Formula; Space group; Case; lab value; Theory; Remark; Static ε_r
GeN; Pnnm, orthorhombic; -; -; r2SCAN+D3(BJ); -; 10.2
ordered LiZnAs0.5P0.5; Cm, monoclinic; uniaxial strain ∥ [100]: +2.4%; -; r2SCAN; -; 20.7
ordered LiTaSe0.5S1.5; P3m1, trigonal; uniaxial strain ∥ [1-100]: +1.5%; -; PBEsol; -; 14.8
CaAl2Si2O8; P-3; -; CaAl2Si2O8 (P-1): static permittivity 7.4 (ceramic, at microwave frequency); r2SCAN; -; 6.2
Cs5H3F2; C2/m, monoclinic; -; -; PBEsol; -; 10.0
AlKSe2O8; C2/m, monoclinic; -; -; r2SCAN; -; 6.3
ScYRb2Se4; P2/m, monoclinic; -; -; r2SCAN; -; 12.9
α-gallium mononitride; -; +3% equibiaxial strain in (10-10), other strain components zero; unstrained GaN (P63mc): static permittivity 9 (300 K); PBEsol; -; 11.6
PoAlGaTe4; I-4, tetragonal; -; -; PBEsol; -; 20.6
Fr2TlGaCl6; Fm-3m; -; -; r2SCAN; -; 11.3
CdZnMgSe3; P1, triclinic; -; -; PBEsol; -; 9.4
Be3CdSe2Te2; Fmm2; -; -; r2SCAN+D3(BJ)-ATM; -; 9.2
CaCdZnS3; Cm; -; -; r2SCAN; -; 8.1
LiSrAs; P-6m2, hexagonal; -; -; PBEsol; doubtful; 20.8
YNbO4; P2/c; -; -; PBEsol; -; 17.1
lead(II) zirconate (PbZrO3); P21/m, monoclinic; -; PbZrO3 (Pbam): static permittivity 80 (polycrystal, 98% dense, 300 K, infrared reflectivity fit and submillimetre transmission); r2SCAN; -; 34.9
NaCl-type magnesium telluride; -; P = 1 GPa; MgTe (β, wurtzite, P63mc) at ambient pressure: static permittivity 6.1; PBEsol; -; 21.4
rutile tin(IV) oxide; P42/mnm, tetragonal; -; static permittivity 9 (ceramic); r2SCAN+D3(BJ)-ATM; -; 11.1
α-quartz GeO2; P3121; -0.8% uniaxial strain along [1-100]; unstrained GeO2 (P42/mnm): static permittivity 14.5 (single crystal, in the basal plane, infrared reflectance); r2SCAN; -; 5.9
AlCd2LiO4; I-42m, tetragonal; cell parameters taken from LiZn2AlO4; -; r2SCAN; -; 6.8
InRbSbH; P3m1, trigonal; cell parameters taken from RbGaSbH; -; r2SCAN; -; 9.4
ordered Ga2CS0.5Se0.5; I-4, tetragonal; -; -; PBEsol; -; 13.7
OII-hafnium(IV) oxide; -; (001) biaxial strain, ε = -2.4%; unstrained HfO2 (phase not stated): static permittivity 24; PBEsol; -; 22.0
IrKTe2; P-3m1, trigonal; -; -; PBEsol; doubtful; 14.2